Computed values

When RbLi2MnO3 (Pmmn) is calculated with r2SCAN, the largest spin moment on one atom is 3.540 μB. As measured, BaRuO3 (R-3m) has a volume of 13.78 Å³/atom (diffraction). When cubic perovskite BaRuO3 is calculated with r2SCAN, the volume is 13.0 Å³/atom. We ran PBEsol on AlB2-type ScB2 (uniaxial strain ∥ [11-20]: +2%, transverse dimensions constant) (remark: without LO-TO splitting) and found that its highest zone-center phonon frequency is 765 cm-1. When K2CaH2Cl2 (P4/mmm) is calculated with MS2, the calculated smallest direct gap is 4.067 eV. When SrFe2PbO6 (P4/mmm) is calculated with r2SCAN, the net magnetic moment is 0.78 μB/atom. In the lab, unstrained Bi (R-3m) shows a smallest direct gap of 0.01 eV (0 K, L-point gap of a semimetal, indirect band overlap). When rhombohedral Bi (R-3m) (ε_biax = +0.75% in the (0001) plane) is calculated with PBEsol, the calculated band gap is 0.00 eV. When Ag2GaAlO4 (C2/m) (at 15 GPa) is calculated with PBEsol, the volume is 10.0 Å³/atom. When SnSi4 (Cm) (ε_biax = -2.4% in the (001) plane) is calculated with GFN1-xTB (tight binding), the energy relative to the unstrained cell is 12.81 meV/atom and the mean in-plane stress, positive in tension is -3.537 GPa. We ran PBE+D3 on Sn3GeSi2N8 (Pm) (-3.6% equibiaxial strain in (001), other strain components zero) and found that its calculated smallest direct gap is 1.228 eV. In experiments on unstrained CoB (Pnma), the band gap is 0 eV (a metal, no gap). We ran rSCAN on CoB (Pnma) (ε_[010] = +2.4%, uniaxial) and found that its calculated band gap is 0.00 eV. When MgZnSe2 (R-3m) is calculated with r2SCAN, the volume is 19.6 Å³/atom. When K2In2IClBr2 (P4mm) is calculated with r2SCAN, the volume is 32.8 Å³/atom.